B2CS (space group No. 160) by GGA-PBEsol -> mean electron effective mass 0.35 m_e
ordered PbHf0.5Ti0.5O3 (space group No. 25), biaxially strained by -0.5% in the (001) plane by HSE -> calculated band gap 3.62 eV
In3PAsBi (space group No. 6), biaxially strained by -0.8% in the (001) plane by GGA-PBE -> volume 31.4 Å³/atom
NbWTi2O8 (space group P2/m) by GGA-PBEsol -> shortest distance from O to its first shell of neighbours 1.944 Å, longest distance from O to its first shell of neighbours 2.034 Å
C16 Zr2Rh, biaxially strained by -2.25% in the (001) plane by r²SCAN (remark: without LO-TO splitting) -> highest zone-center phonon frequency 202 cm-1
Ga2AlP3 (space group No. 119), in the unit cell of Ga2AlAs3 by HSE06@PBE -> calculated smallest direct gap 1.998 eV
Pt (space group Fm-3m), -0.5% biaxial strain in the (001) plane by GFN1-xTB (tight binding) -> volume 17.3 Å³/atom; vs observed: unstrained Pt (Fm-3m): volume 15.08 Å³/atom (diffraction)
stannite-type Cu2HgGeS4, +2.25% biaxial strain parallel to (001), zero out-of-plane strain by GGA-PBEsol -> lowest optical phonon at the zone centre (negative if imaginary) 47.09 cm⁻¹
ordered ZnS0.25Se0.5Te0.25 (space group No. 156) by PET-MAD-S 1.6 (machine-learned potential) -> formation energy -0.80 eV/atom
Cs4TiSe4 (space group No. 215) by HSE -> calculated smallest direct gap 3.198 eV
BN (space group No. 194), biaxially strained by -0.5% in the (0001) plane by rVV10 (remark: without LO-TO splitting) -> highest zone-center phonon frequency 1358 cm-1; vs observed: unstrained BN (hexagonal, AA' stacking, P63/mmc): highest zone-centre phonon 1367 cm⁻¹ (infrared spectroscopy)
TaMo3S6Se2 (space group No. 6), biaxially strained by -2% in the (001) plane by PBE+D3(BJ) -> volume 17.7 Å³/atom
ScGe2InTe5 (space group No. 156) by rVV10 -> density 5.741 g/cm³, mean distance to the nearest neighbour 2.947 Å, lattice constant a 4.278 Å, lattice constant c 17.20 Å, mean distance from the In site to its 6 nearest neighbours 3.095 Å
TaSi5C5Sn (space group No. 143) by PET-OMat-S (machine-learned potential) -> shear modulus (Hill average) 97.09 GPa, Young's modulus (Hill average) 243.9 GPa, elastic constant C11 285.1 GPa, elastic constant C12 118.4 GPa, elastic constant C13 75.87 GPa, elastic constant C33 393.6 GPa
ordered Mg0.5Zn0.5O (space group No. 166) by WC (remark: doubtful: it includes the strain energy of another functional's geometry) -> energy relative to the Cm structure 2.34 meV/atom
HfNbCN (space group No. 156) by PET-OMAD-S (machine-learned potential) -> formation energy -1.20 eV/atom